DFT results

Calculations on MgMo$_{2}$Se$_{4}$ (#227) with DFT (PBEsol) (remark: not the ground state) yield an energy of formation of -0.34 eV per atom.
With DFT (PBEsol), we obtain for body-centered tetragonal In (uniaxial strain ε = -1% along [001]) a volume of 25.4 Å³ per atom. When unstrained In (I4/mmm) is measured, the volume is 26.14 Å³/atom (diffraction).